DFT results

Hg3AsClI2 [Pm] by PBEsol => K0 16 GPa
WAlO4 [Cmmm], -4.5% uniaxial strain along [001], other dimensions held by LDA => average DOS within approximately ±0.2 eV of the Fermi level 0.190 states/eV per atom
ordered Ta1.5Nb1.5Ir [#25] by OFR2 (remark: doubtful: it includes the strain energy of another functional's geometry) => formation energy per atom -0.5 eV atom⁻¹
Rb2NaInF6 [#87] by SevenNet-l3i5 (machine-learned potential) (remark: without LO-TO splitting) => highest phonon wavenumber at q = 0 (without LO–TO splitting) 473 cm-1
HfS2 [#87] by r2SCAN (remark: without LO-TO splitting) => highest phonon wavenumber at q = 0 (without LO–TO splitting) 400 cm-1 [experimental value: HfS2 (1T, P-3m1): highest zone-centre phonon = 337.4 cm⁻¹ (single crystal, 300 K, Raman scattering)]
WIr4Al3 [#123] by HSE06 => volume per atom 14 Å3/atom
SrZrAg2Zn2 [#164] by r2SCAN => volume per atom 22 Å3/atom
ordered AlP0.2Sb0.8 [#160] by LDA => harmonic average of the effective mass of holes over crystal directions 0.199 mₑ
LaAgSi [#109] by r2SCAN => volume per atom 24 Å3/atom
MgScNiCu [#216] by MACE-MPA-0 (machine-learned potential) => volume per atom 16 Å3/atom
Au6TeSe6 [#166] by TASK => average DOS within approximately ±0.4 eV of the Fermi level 0.386 states/eV per atom
ordered Mg0.4Cd0.6S [#160] by HSE06 => calculated band gap Eg 2.7 eV
Na4TlI5 [Immm] by PBEsol => calculated lowest direct band-gap energy E_dir 2.977 eV
Ti4Mo3Rh [#47] by r2SCAN+rVV10 => average DOS within approximately ±0.2 eV of the Fermi level 1.137 states/eV per atom
ScInN2 [R-3m], +1.6% biaxial strain in the (0001) plane by optB86b-vdW => volume per atom 12 Å3/atom
Mg2Zn3S4Se [#160] by r2SCAN => electron band mass 0.21 mₑ
CdAgCl3 [P-31m], on the lattice of MgAgCl3 by GW (G0W0@r2SCAN) => calculated lowest direct band-gap energy E_dir 4.316 eV
CoCuSn2 [#119] by PBEsol (remark: without LO-TO splitting) => highest phonon wavenumber at q = 0 (without LO–TO splitting) 192 cm-1
CrAlF6 [#148] by HSE12s => magnetic moment 0.4 μ_B/atom
HfSnPt2Se8 [P2/m], +2.4% uniaxial strain along [100], other dimensions held by vdW-DF-cx (remark: doubtful: the gap is so narrow that the bands may be crossed or inverted) => calculated lowest direct band-gap energy E_dir 0.489 eV
Ti3Ru [#71], +1% (001) biaxial strain by PBEsol => lowest q = 0 optical phonon frequency ν_opt (minus sign if imaginary) 170.1 cm-1
Ti2MnIr2CuGa2 [P-4m2] by r2SCAN => cell parameter a 4.228 Å, c 6.095 Å, volumetric mass density 11.25 g/cm3, mean nearest-neighbour distance 2.589 Å
DyNi4Sn [Cmmm] by PBEsol => volumetric mass density 9.681 g/cm3, mean nearest-neighbour distance 2.507 Å, cell parameter a 4.969 Å, cell length b 8.791 Å, c 4.052 Å, mean distance d_avg of the 18 nearest atoms from the Dy site 3.119 Å
Ca2MgS3 [#71] by MACE-MPA-0 (machine-learned potential) => K0 60 GPa
TeO2 [#5], +1.5% (100) biaxial strain by PBEsol (remark: doubtful: it relaxed to a cell whose proportions differ from the given one's by over 8%) => volume per atom 15 Å3/atom [experimental value: unstrained TeO2 (P41212): volume = 14.70 Å³/atom (diffraction)]
Na2NiZnO4 [P2/m], +2.4% uniaxial strain along [100] by r2SCAN+rVV10 => volume per atom 10 Å3/atom
TaW2Mo [#12] by r2SCAN => resistivity ρ at 300 K 5 micro-ohm cm
Y2CrN [#166], +3% (0001) biaxial strain by r2SCAN (remark: doubtful) => c 23.45 Å, smallest first-neighbour distance of chromium 3.284 Å, strain along the (0001) plane normal -1.532 %
Ba2Zn2Al [#71] by LDA (remark: doubtful: it includes the strain energy of another functional's geometry) => formation energy per atom -0.2 eV atom⁻¹
B2 RuAl, +1.5% (110) biaxial strain by LDA => volume per atom 13 Å3/atom [experimental value: unstrained RuAl (Pm-3m): volume = 13.39 Å³/atom (diffraction)]
Ba2In2O5 [I-42m] by r2SCAN => formation energy per atom -2.2 eV atom⁻¹
Nb5In [#123] by HSE06 (remark: without LO-TO splitting) => highest phonon wavenumber at q = 0 (without LO–TO splitting) 227 cm-1